Calculated properties

CuScS2 (No. 156); SevenNet-0+D3(BJ) (machine-learned potential); volume: 17.6 Å³ per atom; vs measured: volume 18.40 Å³/atom (diffraction)
Y4ZrTa3As4 (C2/m); PET-OMat-S (machine-learned potential); volume: 20.9 Å³ per atom
Cu7V (No. 225); GGA-PBEsol; volume: 11.8 Å³ per atom
SiP (No. 12); rVV10; volume: 21.0 Å³ per atom; vs measured: SiP (Cmc21): volume 20.64 Å³/atom (293 K, diffraction)
Ge (No. 65); GGA-PBEsol (remark: doubtful); volume: 18.4 Å³ per atom; vs measured: Ge (Fd-3m): volume 22.63 Å³/atom (298 K, diffraction)
TaNb3AsBi3 (No. 25), -1.2% uniaxial strain along [010]; GGA-PBEsol; volume: 21.1 Å³ per atom
RhScMg (No. 189); vdW-DF3-opt1; volume: 17.9 Å³ per atom
In3MgBa2 (No. 8), at 1 GPa; HSE; volume: 32.1 Å³ per atom
TaNbCo6Al4 (I4/mmm), -2.25% biaxial strain in the (001) plane; r²SCAN; volume: 11.8 Å³ per atom
Ga3InN4 (No. 160); DFT-LDA; volume: 12.2 Å³ per atom
CoLaP (No. 109), -1.6% biaxial strain in the (001) plane; HSE; volume: 18.3 Å³ per atom
B2BrI5 (Pm), at 4 GPa; HSE06+D3; volume: 29.7 Å³ per atom
rock-salt ScS (No. 225), -1.5% uniaxial strain along [001]; r²SCAN; volume: 17.4 Å³ per atom; vs measured: unstrained ScS (Fm-3m): volume 17.23 Å³/atom (diffraction)
Se2S (No. 5); r²SCAN+D3(BJ); volume: 26.3 Å³ per atom
Ta3P5 (No. 63); HSE; volume: 17.4 Å³ per atom
PdAu3 (No. 69); EAM (force field); volume: 16.4 Å³ per atom
Al4Sb3As (P21); r²SCAN; volume: 25.5 Å³ per atom
TeSe2 (No. 166), +1.5% uniaxial strain along [1-100]; optPBE-vdW; volume: 29.7 Å³ per atom
Al2Ga2N3Sb (No. 5); HSE; volume: 14.2 Å³ per atom
InScYN3 (No. 156), -2% biaxial strain in the (0001) plane; r²SCAN; volume: 12.5 Å³ per atom
YPtSb (F-43m); TM; volume: 23.3 Å³ per atom; vs measured: volume 23.05 Å³/atom (diffraction)
KMgBN2 (I-4m2); GGA-PBEsol; volume: 18.2 Å³ per atom
LaNi3Cu2 (P6/mmm), +2.4% biaxial strain in the (0001) plane; HSE; volume: 15.1 Å³ per atom
Pd2VTa (No. 99); r²SCAN; volume: 15.3 Å³ per atom
Pt3Sc4 (No. 166); SevenNet-l3i5 (machine-learned potential); volume: 20.3 Å³ per atom
Rb2TeSOF4 (No. 8); GGA-PBEsol; volume: 20.1 Å³ per atom
Ge3SnO8 (No. 65); GGA-PBEsol; volume: 10.1 Å³ per atom
Ru7Rh (Fm-3m); MS2; volume: 13.3 Å³ per atom
Co4Si (I4/m); GGA-PBEsol; volume: 10.3 Å³ per atom
Hg2Be2STe3 (No. 25), -2% biaxial strain in the (001) plane; GGA-PBEsol; volume: 25.0 Å³ per atom
AuSr2P (No. 225); r²SCAN; volume: 26.6 Å³ per atom
SiCO2Cl (C2/m); r²SCAN+rVV10; volume: 17.9 Å³ per atom